DFT results

TiVSiGe (space group Pmm2) by r2SCAN => density of states N(E) averaged over approximately E$_{F}$ ± 0.4 eV 0.601 states/eV per atom
orthorhombic TaTi$_{3}$Si$_{4}$ (space group #69) by PBE => E$_{form}$ -0.45 eV per atom
monoclinic GeSiN$_{2}$O (space group #9), (010) slab, 8.4 Å thick by PBE+D3(BJ) (remark: doubtful: it includes the strain energy of another functional's geometry) => surface formation energy 1.96 J m-2
rutile SnO$_{2}$ (space group #136), (001) slab, 9.6 Å thick by PBEsol => CBM depth below vacuum 5.98 eV [measured: SnO2 (P42/mnm): electron affinity 4.8 eV]
PbS, neutral S vacancy in a sheet, periodic cell with 36 atoms by HSEsol => calculated largest E$_{g}$ near the Fermi energy 1.108 eV, calculated gap between the highest occupied and lowest unoccupied levels 1.108 eV
orthorhombic Ge$_{2}$N$_{2}$O (space group #36) by PET-OMAD-S (machine-learned potential) => volume 13.8 Å3/atom [measured: volume 13.68 Å³/atom (diffraction)]
ScGaIn2O6 (space group R3) by LDA => effective mass of electrons 0.27 m0
rock-salt NbC (space group #225), (001) slab, 6.7 Å thick by MACE-MPA-0 (machine-learned potential) => surface formation energy 1.67 J m-2 [measured: NbC (Fm-3m): mean surface energy 2.35 J/m²]
chalcopyrite MgSiP$_{2}$ (space group #122), (110) slab, 16.2 Å thick by r2SCAN => CBM depth below vacuum 4.23 eV
NaNO2 (space group Imm2), (010) surface, 8.1 Å film by HSE06@PBE => calculated lowest direct bandgap 3.765 eV [measured: bulk NaNO2 (Imm2): optical gap 3.14 eV (single crystal, 298 K, approximate, optical absorption edge)]
rock-salt MgO, (110) slab, 17.9 Å thick by PBEsol => mean nearest-neighbour (NN) spacing 2.070 Å, z$_{max}$ − z$_{min}$ of the slab's atomic positions 16.29 Å, minimum atomic pair distance r$_{min}$ 2.006 Å
Sr3ZrHfSnO9 (space group Amm2, no. 38) by r2SCAN (remark: doubtful: it includes the strain energy of another functional's geometry) => E$_{mix}$ (ref. Sr$_{3}$ZrSn$_{2}$O$_{9}$ and Sr$_{3}$ZrHf$_{2}$O$_{9}$, both Cmmm) -5.158 meV atom⁻¹
orthorhombic Li$_{7}$Sn$_{2}$ (space group #65), In replacing Sn (next to 14 Li), 1 in every 8 substituted by MACE-MPA-0 (machine-learned potential) => energy of substitution 0.81 eV
monoclinic Sn$_{6}$As$_{3}$I$_{2}$Cl (space group #12) by PBE => density of states N(E) averaged over approximately E$_{F}$ ± 0.4 eV 0.128 states/eV per atom
rhombohedral Mn$_{2}$STe (space group #160), (11$\bar{2}$0) slab, 4.2 Å thick by PBE => CBM depth below vacuum 4.43 eV
Al, (001) film, about 10 Å thick, with Ag for the outermost Al by LDA (remark: doubtful) => density of states N(E) averaged over approximately E$_{F}$ ± 0.2 eV 0.436 states/eV per atom